Simulation summary

GGA-PBEsol run on Cu3Ge (P63/mmc) finished: volume = 12 A^3/atom
HSE06 run on HAlSeO5 (C2/c) finished: volume = 11 A^3/atom
r²SCAN run on Sc4Ru2ZnGa (No. 166) finished: volume = 17 A^3/atom
r²SCAN run on A15 V3Pd finished: volume = 14 A^3/atom [measured: volume 13.96 Å³/atom (diffraction)]
PET-OMAD-S (machine-learned potential) run on Zr4C3 (No. 65) finished: volume = 15 A^3/atom
TM run on PbN3Br (P21/m) finished: volume = 18 A^3/atom
PET-MAD-S 1.6+D3(BJ) (machine-learned potential) run on La2WN4 (Fddd) finished: volume = 17 A^3/atom
GGA-PBEsol run on AlGa5P4As2 (No. 8) finished: volume = 21 A^3/atom
HSE06 run on NaAg2Tl3S6 (No. 12) finished: volume = 22 A^3/atom
PET-MAD-S 1.6 (machine-learned potential) run on LaPo (No. 225) finished: volume = 36 A^3/atom
MACE-MPA-0 (machine-learned potential) run on Ag3AuIn4Sn4 (No. 215) finished: volume = 26 A^3/atom
HSE06 run on Mo2WAl (No. 123) finished: volume = 15 A^3/atom
GGA-PBEsol run on In2BiS (No. 70) finished: volume = 26 A^3/atom
optB88-vdW run on Hf2SnSe6 (C2/m) finished: volume = 27 A^3/atom
GGA-PBEsol run on Ag2HgSnS3Te (Cm) finished: volume = 26 A^3/atom
r2SCAN+SOC run on ThP2S6 (No. 84) finished: volume = 27 A^3/atom